Calculated properties

Within optB88-vdW, RbIF$_6$ (R-3m, rhombohedral) (remark: without LO-TO splitting) is found to have a maximum zone-center phonon frequency (no LO-TO splitting) of 521 cm⁻¹.
Within r2SCAN meta-GGA, Na$_2$LiPSe$_4$ (I-4, tetragonal) (remark: without LO-TO splitting) is found to have a maximum zone-center phonon frequency (no LO-TO splitting) of 423 cm⁻¹.
TiVGeSi3 (C2) was studied in DFT (PBEsol) (remark: without LO-TO splitting), where its maximum zone-center phonon frequency (no LO-TO splitting) equals 436 cm⁻¹.
Within r2SCAN meta-GGA, AuAg2 (C2/m) (remark: without LO-TO splitting) is found to have a maximum zone-center phonon frequency (no LO-TO splitting) of 157 cm⁻¹.
Within DFT (PBEsol), Al$_5$N$_2$As$_3$ (R3m, rhombohedral) (remark: without LO-TO splitting) is found to have a maximum zone-center phonon frequency (no LO-TO splitting) of 668 cm⁻¹.
Within HSE06 hybrid DFT, InSn (P4/mmm, tetragonal) (remark: without LO-TO splitting) is found to have a maximum zone-center phonon frequency (no LO-TO splitting) of 79 cm⁻¹.
TaCr$_2$Mn (F-43m, cubic) (+2.4% biaxial strain in the (111) plane) was studied in r2SCAN meta-GGA (remark: without LO-TO splitting), where its maximum zone-center phonon frequency (no LO-TO splitting) equals 291 cm⁻¹.
Within r2SCAN meta-GGA, Zn$_2$Ge$_2$P$_2$SbAs (P1, triclinic) (+2.4% biaxial strain in the (001) plane) (remark: without LO-TO splitting) is found to have a maximum zone-center phonon frequency (no LO-TO splitting) of 355 cm⁻¹.
V$_5$Al (Cmmm, orthorhombic) (at 10 GPa) was studied in r2SCAN meta-GGA (remark: without LO-TO splitting), where its maximum zone-center phonon frequency (no LO-TO splitting) equals 424 cm⁻¹.
Within r²SCAN+D3(BJ)-ATM, Ba$_2$AuO$_2$Br (R-3m, rhombohedral) (remark: without LO-TO splitting) is found to have a maximum zone-center phonon frequency (no LO-TO splitting) of 589 cm⁻¹.
Sn5Ge2Si3 (R3m) was studied in r2SCAN meta-GGA (remark: without LO-TO splitting), where its maximum zone-center phonon frequency (no LO-TO splitting) equals 359 cm⁻¹.
As measured, GaN (F-43m) has a highest zone-centre phonon of 552 cm⁻¹. Within DFT (PBEsol), GaN (P42/mnm) (remark: without LO-TO splitting) is found to have a maximum zone-center phonon frequency (no LO-TO splitting) of 730 cm⁻¹.